Simulation summary

With RPBE, we obtain for ordered Sn₀.₃₇₅Ge₀.₆₂₅ [Pm] (+1% biaxial strain in the (001) plane) a calculated band-gap energy of 0.00 eV. Calculations on Li₂AgBi [Pm-3m] with PET-OMAD-S (machine-learned potential) yield a Voigt–Reuss–Hill shear modulus of 10.95 GPa, an E_Hill of 30.24 GPa, a highest Γ-point phonon frequency of the simulation cell of 318.1 cm^-1, a relative energy vs. Fm-3m ordering of 53.57 meV atom⁻¹ and a Poisson's ratio (Hill) of 0.381. Calculations on Ti2CO2 [I-4m2] (at 4 GPa) with PBE (remark: without LO-TO splitting) yield a highest optical phonon frequency at Γ of 723 cm^-1. With GLLB-SC, we obtain for SrH₂ [Pnma] (on the lattice of BaH2) an effective mass of electrons of 0.68 m_e. With PBEsol, we obtain for VRuO₃ [R3c] a density of 6.859 g/cm³, a mean nearest-neighbour distance of 1.928 angstrom, a lattice constant a of 4.728 angstrom, a cell parameter along the c axis of 15.01 angstrom and a mean distance between the vanadium site and the 6 closest atoms of 1.988 angstrom. With PBE, we obtain for Al5P3As2 [R3m] a lattice constant a of 3.956 angstrom, a cell parameter along the c axis of 48.46 angstrom, a density of 2.864 g/cm³ and a mean nearest-neighbour distance of 2.402 angstrom. Calculations on ordered Ba₀.₇₅Sr₀.₂₅Te [Pm-3m] (-2% uniaxial strain along [110]) with PBEsol yield a static relative permittivity of 13.1. Calculations on delafossite AgAlO2 [R-3m] with PET-OMat-S (machine-learned potential) yield a mean atomic volume of 11.4 Å³/atom. In the lab, AgAlO2 (P63/mmc) shows a volume of 11.09 Å³/atom (diffraction). With PBEsol, we obtain for PtAu [R-3m] a density of 20.23 g/cm³, a mean nearest-neighbour distance of 2.818 angstrom, a lattice constant a of 2.818 angstrom and a mean distance between the gold site and the 12 closest atoms of 2.834 angstrom. With PBEsol, we obtain for L12 Ni₃Fe (at 7.5 GPa) a lowest Γ-point phonon frequency excluding acoustic modes (imaginary reported as negative) of 221.7 cm^-1. With r²SCAN, we obtain for NbV4Si3 [I4/mcm] (+1.2% biaxial strain in the (001) plane) a mean atomic volume of 13.8 Å³/atom. Calculations on ordered Hf₀.₅Ti₀.₅Cl₄ [P2] with vdW-DF-cx yield a calculated E_g (direct) of 2.407 eV. Calculations on CsCl-type AgZn (-2.25% biaxial strain in the (001) plane) with r²SCAN yield a DOS near E_F (about ±0.2 eV) of 0.234 states/eV per atom, an average Fermi velocity of 15.31 10⁵ m/s and an average in-plane stress (tensile positive) of -0.850 GPa. With PBEsol, we obtain for ordered GaTe₀.₂₅Se₀.₇₅ [P3m1] (+1% uniaxial strain along [0001]) an effective mass of electrons of 0.08 m_e. Calculations on ordered Ta₀.₅Nb₀.₅N [Pmm2] with PET-OMAD-S (machine-learned potential) yield an E_form of -1.36 eV atom⁻¹. With TASK, we obtain for KInS₂ [R-3m] (+1.5% biaxial strain in the (0001) plane) an effective mass of electrons of 0.53 m_e.